DFT results

wurtz-stannite Cu2HgS4Si, In dopant on a Hg site (In_Hg), sublattice concentration 1/4 by DFT (LDA) (remark: doubtful: it includes the strain energy of another functional's geometry) => substitution energy 0.13 eV
Rh2InSi [P4/mmm], Ag substituting for In, 1 in 8 by DFT (PBEsol) => DOS within ~0.4 eV of EF 0.313 states/eV per atom
Y-Ir-Bi compound YIrBi [#157], Sc dopant on an Y site (Sc_Y), sublattice concentration 1/9 by DFT (r2SCAN) => DOS within ~0.4 eV of EF 0.425 states/eV per atom
BaSrIrO4 [Cmcm] by SevenNet-l3i5 (machine-learned potential) => bulk elastic modulus 120 GPa
AlC2N2Nb3 [#156], neutral vacant N site (Va_N) (next to 1 Al and 3 Nb), relative to the pure elements, supercell of 32 atoms by DFT (PBEsol) => E_form 2.47 eV
Ta2NbP3 [R32], (10-10) surface, 6.6 Å film by DFT (r2SCAN) => surface formation energy 2.58 J m⁻²
HfMo2O8, neutral O vacancy (2-fold site) in a sheet, 33-atom cell by WC => E_vac − E_CBM 5.44 eV
rhombohedral perovskite AlBiO3, Ta dopant on a Bi site (Ta_Bi), sublattice concentration 1/8 by hybrid DFT (HSE06) (remark: doubtful: it includes the strain energy of another functional's geometry) => substitution energy -0.04 eV
Fe-Co compound FeCo3 [#139], (100) surface plane, 5.2 Å thick layer by DFT (LDA) => net magnetization 1.97 μB per atom
Ti2Ni2Ga [P4/mbm], (101) surface, 9.6 Å film by r²SCAN+rVV10 => surface formation energy 2.40 J m⁻²
Ta-In compound Ta3In [#223] by hybrid DFT (HSE06) => DOS within ~0.4 eV of EF 1.025 states/eV per atom
F2HfO6P2 [#164] by rVV10 => effective mass of electrons 0.91 mₑ
Fe-Ir compound FeIr3 [#123], Pd dopant on a Fe site (Pd_Fe), sublattice concentration 1/8 by OFR2 => DOS within ~0.4 eV of EF 1.037 states/eV per atom, degree of spin polarisation around EF 4.69 %, highest spin moment of any atom 2.702 μB
V12IrRh3 [Fm-3] by DFT (PBEsol) => calculated band gap Eg 0.00 eV
InLi2SbSe4 [#119] by MS-B86bl => mean atomic volume 22.7 Å³/atom
Rh-Co-Al compound Rh5CoAl4, film, in (110) orientation,, around 8 angstroms thick, outermost aluminum swapped out for copper by DFT (r2SCAN) => DOS within ~0.2 eV of EF 0.665 states/eV per atom, degree of spin polarisation around EF -14.44 %, highest spin moment of any atom 2.436 μB
Cr-Mn-Co compound CrMn2Co [#225], Zn dopant on a Co site (Zn_Co), sublattice concentration 1/8 by BEEF-vdW (remark: doubtful) => DOS within ~0.4 eV of EF 0.632 states/eV per atom, degree of spin polarisation around EF 26.95 %, net spin magnetization integrated over the cell 38.03 μB, highest spin moment of any atom 2.956 μB
Y-Pd-Ag-Ga compound Y4PdAg2Ga [#166], (10-10) surface plane, 4.3 Å thick layer by DFT (r2SCAN) => avg. NN distance rNN 2.903 Å, geometric slab thickness excluding atomic radii 3.400 Å, shortest interatomic distance 2.728 Å
PdSe6Cl2 [P21/c], Te substituting for Cl, 12.5% Te by rVV10 => net spin magnetization integrated over the cell 1 μB, highest spin moment of any atom 0.252 μB
MnSe [R-3m], neutral Mn vacancy (7-fold site), 24-atom cell by MS1 (remark: not the ground state) => degree of spin polarisation around EF 27.42 %, net spin magnetization integrated over the cell 49.85 μB, highest spin moment of any atom 4.279 μB
Mo-Ni compound MoNi2 [#139] by DFT (PBEsol) => mean atomic volume 12.0 Å³/atom
scandium indium oxide ScInO3 [#148], Cl dopant on an O site (Cl_O), doped with 16.7% chlorine by DFT (LDA) (remark: doubtful) => net spin magnetization integrated over the cell 0.081 μB, highest spin moment of any atom 0.034 μB
Hf2AuN [P63/mmc] by DFT (PBEsol) => DOS within ~0.4 eV of EF 0.470 states/eV per atom
RuPd5GeSi2 [Amm2], (110) surface, 3.5 Å film by DFT (r2SCAN) => WF 4.56 eV
MgZnSe2 [Pna21], (110) surface, 10.7 Å film by DFT (r2SCAN) => E_vac − E_VBM 5.91 eV
LaFeF6 [Fm-3m] by hybrid DFT (HSE06) => highest spin moment of any atom 4.292 μB
Pr-Ni compound PrNi5 [#191] by DFT (PBEsol) => a-axis length 4.820 Å, c-axis length 3.921 Å, mass density 9.143 g/cm3, avg. NN distance rNN 2.467 Å, average nearest-neighbor distance around Pr (CN = 18) 2.999 Å; vs experiment: a = 4.94, c = 3.97 Å (D2d), density = 8.55 g/cm³ (CaCu5 type, X-ray density from lattice constants)
CN2NbTi2 [#107] by PBEsol+DMFT => maximum PM-phase persistent d-shell moment 0.073 μB, maximum equal-time d-shell moment 1.603 μB, effective mass enhancement 1.121
Fe13InGa2 [Amm2] by BEEF-vdW => DOS within ~0.4 eV of EF 0.762 states/eV per atom, degree of spin polarisation around EF -35.61 %, highest spin moment of any atom 2.558 μB
Ag2GeS2Se [#36], (110) surface plane, 12.0 Å thick layer by HSE12s => calculated lowest direct band-gap energy E_dir 2.204 eV
InSbSe3 [#36], freestanding sheet, 1 monolayer by HSE06+D3 => calculated lowest direct band-gap energy E_dir 1.598 eV; vs experiment: bulk InSbSe3 (Pnma): band gap = 0.92 eV (optical measurement)
hafnium zirconium vanadium nitride Hf2ZrVN4 [#160] by DFT (PBEsol) => elastic constant C33 450.6 GPa, elastic constant C44 207.2 GPa, Voigt-Reuss-Hill Poisson ratio ν_VRH 0.254, aggregate compressional wave velocity VP 6.865 km s⁻¹, shear sound speed (polycrystalline) 3.943 km s⁻¹, elastic-constant Debye temperature TD 590.3 K